Calculated properties

Q: What does MACE-MPA-0+D3(BJ) (machine-learned potential) give for MgAg2SiS4 (space group I-42m) (remark: without LO-TO splitting)?
A: The highest optical phonon frequency at Γ is 482 cm⁻¹.

Q: What does PBEsol give for the (11-20) surface of RbKAg2Te2 (space group P-3m1) (9.5 Å film)?
A: The surface energy γ is 0.36 J/m2.

Q: What does PBEsol give for AgBGeO4 (space group I-4)?
A: The atomic volume is 11.8 Å³ per atom.

Q: What does r2SCAN+D3(BJ) give for a substitutional Sb impurity at the Zn site (Sb_Zn) in ZnBeS2 (space group Pna21) (sublattice concentration 1/8)?
A: The calculated maximum bandgap in the neighbourhood of the Fermi energy is 0.799 eV and the calculated energy gap between occupied and unoccupied states is 0.799 eV.

Task: estimate the PBEsol result for the (100) surface of CdZn4S2Se3 (space group Imm2) (3.9 Å film).
Answer: calculated band gap 2.32 eV

Q: What does r²SCAN give for NiYGe2 (space group Cmcm)?
A: The atomic volume is 17.6 Å³ per atom.

Q: What does LDA give for Ga4PSb3 (space group P-43m)?
A: The formation enthalpy is -0.15 eV per atom.

Task: estimate the r²SCAN result for SnY3Te2 (space group Immm).
Answer: formation enthalpy -1.43 eV per atom

Q: What does HSE06 give for a substitutional Ba impurity at the Sc site (Ba_Sc) in orthorhombic perovskite scandium orthoaluminate (sublattice concentration 1/8)?
A: The lattice constant a is 5.252 Å, the b lattice parameter is 7.287 Å, the unit-cell parameter c is 5.018 Å, the avg. dopant–NN distance (8 neighbors) is 2.526 Å and the ΔV/V (per-atom volumes) is 3.811 %.

Task: estimate the PBEsol result for Cd8PS5Te2 (space group P-42m) (pair in the far arrangement).
Answer: calculated maximum bandgap in the neighbourhood of the Fermi energy 0.616 eV and calculated energy gap between occupied and unoccupied states 0.000 eV

Task: estimate the r²SCAN result for La3Li4SbO8 (space group I4mm).
Answer: atomic volume 14.1 Å³ per atom

Task: estimate the HSE06 result for SnLi6Si2F18 (space group P3).
Answer: atomic volume 10.6 Å³ per atom

Q: What does N12 give for a substitutional Li impurity at the Si site (Li_Si) in thortveitite (scandium pyrosilicate) (space group C2/m) (sublattice concentration 1/6)?
A: The net μ_spin per cell is 3 μ_B and the largest local spin magnetic moment μ_spin is 0.573 μ_B.

Task: estimate the vdW-DF3-opt1 result for a slab model of the (100) surface of Sc2Te (roughly 8 Å in thickness, outermost Sc sites occupied by Hf).
Answer: electron work function 3.95 eV

Task: estimate the r²SCAN result for a β-chromium heminitride(10-10) slab (t_film = 12.3 Å).
Answer: surface energy γ 2.60 J/m2

Task: estimate the HSE12s+SOC result for an AlTaTiN(11-20) slab (space group P-6m2) (t_film = 7.5 Å).
Answer: electron work function 3.47 eV

Q: What does GW (G0W0@r2SCAN) give for the neutral O vacancy (V_O) (site 1 of 4) in HCuTlSO5 (space group P21/m) (supercell of 36 atoms) (remark: doubtful: the run may have ended in a false, metastable or unconverged electronic or spin state)?
A: The calculated maximum bandgap in the neighbourhood of the Fermi energy is 2.483 eV and the calculated energy gap between occupied and unoccupied states is 2.483 eV.

Q: What does HSE06 give for a Co3MoTi4(110) slab (space group P4/mmm) (t_film = 4.3 Å)?
A: The calculated band gap is 0.00 eV.

Task: estimate the r2SCAN+rVV10 result for an IrPTe(100) slab (space group Pmn21) (t_film = 9.6 Å).
Answer: calculated band gap 0.00 eV

Task: estimate the HSE06+D3(BJ) result for VNbS5 (space group P21/m) (remark: doubtful: it includes the strain energy of another functional's geometry).
Answer: formation enthalpy -1.06 eV per atom

Task: estimate the HSE06 result for a slab model of the (11-20) surface of CoFe6 (slab thickness ca. 10 Å, Miller indices {321} referred to the underlying cubic lattice).
Answer: calculated band gap 0.00 eV

Q: What does rev-vdW-DF2 give for a BiRhCa(010) slab (space group Pnma) (t_film = 7.0 Å)?
A: The electron work function is 3.73 eV.

Task: estimate the PET-OMat-S (machine-learned potential) result for a substitutional Pd impurity at the Pt site (Pd_Pt) in Pt2YB (space group P3212) (sublattice concentration 1/18).
Answer: substitutional energy 0.49 eV

Task: estimate the HSE06 result for a RhYMg(10-10) slab (space group P-62m) (t_film = 6.3 Å).
Answer: electron work function 3.19 eV

Q: What does HSE06 give for the neutral H vacancy (V_H) in Y2SSeH2 (space group P-3m1) (supercell of 54 atoms)?
A: The mean outward displacement of first-shell atoms from the defect site is 0.041 Å and the maximum atomic displacement in the host lattice is 0.041 Å.

Q: What does PBEsol give for Co2Pu (space group Fd-3m) (remark: doubtful)?
A: The lattice constant a is 6.921 Å.
In experiments on it, a = 7.081 Å (X-ray diffraction).

Q: What does optPBE-vdW give for Au substituting for Zn in CuZnRhO4 (space group Imma) (1 in 4)?
A: The substitutional energy is 3.59 eV.

Q: What does PBEsol give for an AlNiPt2Co2(010) slab (space group C2/m) (t_film = 5.5 Å)?
A: The calculated band gap is 0.00 eV.

Q: What does MACE-MPA-0 (machine-learned potential) give for Cu6NiSc2 (space group C2/m)?
A: The B0 is 104 GPa.

Q: What does HSE06 give for Si substituting for Ge in CaYAuGe (space group F-43m) (1 in 8)?
A: The substitutional energy is 0.46 eV.

Task: estimate the OFR2 result for a substitutional Au impurity at the Cu site (Au_Cu) (site 4 of 4) in Cu7Pt4Rh (space group P-3m1) (doped with 14.3% gold).
Answer: D(E) averaged from about 0.4 eV below to about 0.4 eV above EF 0.601 states/eV per atom

Task: estimate the r2SCAN+D3(BJ)-ATM result for a neutral Sr vacancy (8-fold site) in Sr3IrO6 (space group P21/c) (40-atom cell) (remark: not the ground state).
Answer: net μ_spin per cell 10 μ_B and largest local spin magnetic moment μ_spin 1.295 μ_B